Task: estimate the PBE result for SnGa$_3$ in No. 8 (remark: without LO-TO splitting).
Answer: highest Γ-point phonon frequency 211 cm^-1

Task: estimate the PBE result for a 2D sheet of GaIn$_2$Se$_3$.
Answer: electron affinity 3.9 eV

Q: What does PBEsol give for a neutral Ga vacancy in In2GaAlO6 in R3 (40-atom cell)?
A: The average outward displacement of the defect's nearest neighbors is 0.165 Å and the largest host-atom relaxation distance is 0.300 Å.

Q: What does vdW-DF-C09 give for a 2D sheet of Sn$_3$NbS$_8$ in No. 164 (1 monolayer)?
A: The E$_{form}$ is -0.6 eV/atom.

Q: What does PBEsol give for a neutral Si vacancy defect (site 4 of 7) in W$_4$VGe$_3$Si$_7$ in No. 8 (30-atom host supercell)?
A: The density of states within about 0.4 eV of the Fermi energy is 0.386 states/eV per atom.

Q: What does PBE give for In2ScAlO6 in Cm (remark: doubtful: the cell and its end members may not have kept one structure)?
A: The enthalpy of mixing ΔH$_{mix}$ from the C2/m end members InScO$_3$ and InAlO$_3$ is 32.16 meV per atom.

Q: What does SevenNet-l3i5+D3(BJ) (machine-learned potential) give for silver fluorosulfate in No. 12 (remark: without LO-TO splitting)?
A: The highest Γ-point phonon frequency is 1197 cm^-1.

In the lab, PbS (Fm-3m) shows an ionisation energy of 5 eV (photoemission threshold).
Task: estimate the PBEsol result for a (001)-oriented surface of galena (lead sulfide) in No. 225 (17.7-Å-thick slab).
Answer: valence band maximum below the vacuum level 4.4 eV

Q: What does PBE give for a neutral Hf vacancy defect (site 1 of 3) in NbTi$_2$Hf$_3$N$_6$ in No. 6 (24-atom host supercell)?
A: The average outward displacement of the defect's nearest neighbors is 0.079 Å and the largest host-atom relaxation distance is 0.134 Å.

Q: What does PBEsol give for a (001)-cut slab of rubidium bromide (t ≈ 10 Å, outermost Rb atoms replaced with Ag)?
A: The valence band maximum below the vacuum level is 6.8 eV.

Task: estimate the PBEsol result for Cs2PbGeI6 in P4/m (remark: doubtful: it includes the strain energy of another functional's geometry).
Answer: E$_{form}$ -1.1 eV/atom

Q: What does PBEsol give for α-lithium aluminate(11-20) in No. 166 (8.5-Å-thick slab)?
A: The valence band maximum below the vacuum level is 5.9 eV.

Task: estimate the PBE result for a neutral In vacancy in CuInSe2 in P-4m2 (32-atom cell, from the pure elements) (remark: doubtful: it includes the strain energy of another functional's geometry).
Answer: formation energy E$_f$ 1.8 eV

Experiment gives Mg0.5Zn0.5O (alloy) a band gap of 4.5 eV (film).
Task: estimate the PBE result for a neutral O vacancy defect (next to 4 Zn) in ZnMgO$_2$ in No. 156 (32-atom host supercell).
Answer: calculated widest DOS gap near the Fermi level E$_F$ 1.880 eV and calculated E$_{gap}$ (HOMO-LUMO) 1.880 eV

Q: What does RPBE+D3 give for a (110)-cut slab of indium phosphide (approximately 8 Å thick)?
A: The valence band maximum below the vacuum level is 5.2 eV.

Q: What does HSE06@PBE give for Al$_4$GaP$_3$As$_2$(100) in No. 44 (5.9-Å-thick slab)?
A: The calculated energy band gap is 1.1 eV.

Task: estimate the PBE result for a (11-20) film of CaAlSi (about 10 Å thick (on the ordered crystal's own axes), with Sr for the outermost Ca).
Answer: work function Φ 3.6 eV

Q: What does LDA give for the (111) surface of fcc Ir in Fm-3m (11.2 Å film)?
A: The density of states within about 0.2 eV of the Fermi energy is 1.168 states/eV per atom.

Q: What does PBEsol give for a neutral Ga vacancy defect in Al$_5$Ga$_2$As$_7$ in No. 1 (28-atom host supercell)?
A: The average outward displacement of the defect's nearest neighbors is -0.267 Å and the largest host-atom relaxation distance is 0.350 Å.

Task: estimate the PBEsol result for a (110)-cut slab of cobalt disilicide (approximately 8 Å thick).
Answer: density of states within about 0.2 eV of the Fermi energy 0.656 states/eV per atom

Q: What does PBE give for a neutral H interstitial in TaMoN2 in P3m1 (32-atom cell)?
A: The density of states within about 0.4 eV of the Fermi energy is 0.311 states/eV per atom.

Task: estimate the MACE-MPA-0 (machine-learned potential) result for Ti$_2$ZrHfO$_8$ in No. 44.
Answer: E$_{form}$ -3.4 eV/atom

Task: estimate the PBEsol result for Ni$_4$Mo(110) in No. 87 (12.2-Å-thick slab) (remark: doubtful: it includes the strain energy of another functional's geometry).
Answer: surface energy 2.9 J/m^2

Task: estimate the PBEsol result for Na3LiS6 in Cm (remark: doubtful).
Answer: average electron effective mass 0.50 mₑ

Measurements on NbOI2 (C2) find an optical gap of 1.74 eV (nanostructure, 100 nm, optical absorption).
Task: estimate the HSE06@PBE result for a sheet of NbOI2 in C2 (1 layer).
Answer: calculated energy band gap 1.6 eV

Task: estimate the revPBE result for Mo$_2$Zr$_2$S$_7$Br in No. 156 (middle dopant–dopant configuration) (remark: doubtful: it includes the strain energy of another functional's geometry).
Answer: pair interaction energy (negative = attractive) 1.179 eV

Q: What does PBEsol give for InSc$_2$Y$_2$N$_5$(110) in No. 107 (7.0-Å-thick slab)?
A: The surface energy is 1.0 J/m^2.

In experiments on Bi2Te3 (R-3m), the electron affinity is 5.2 eV.
Task: estimate the PBE+D3(BJ) result for a 2D sheet of bismuth telluride in No. 166 (1 monolayer).
Answer: electron affinity 4.3 eV

Q: What does PBE give for a neutral Ga vacancy defect in AlGaN$_2$ in No. 156 (36-atom host supercell) (remark: doubtful: the moment doesn't fit the electron count, so bands are partly filled on this k-mesh)?
A: The net spin magnetic moment per cell is 2.154 Bohr magnetons and the maximum spin magnetic moment on a single atom is 0.411 Bohr magnetons.

Q: What does PBE give for Zn$_4$Be$_2$Hg$_3$Cd$_3$S$_{12}$ in No. 8?
A: The volume is 22 Å³ per atom.

Q: What does PBEsol give for the (010) surface of WMoSi4 in Cmmm (7.8 Å film)?
A: The density of states within about 0.2 eV of the Fermi energy is 0.498 states/eV per atom.

Task: estimate the LDA result for AlGaB$_2$N$_4$(11-20) in No. 156 (4.3-Å-thick slab).
Answer: electron affinity 3.7 eV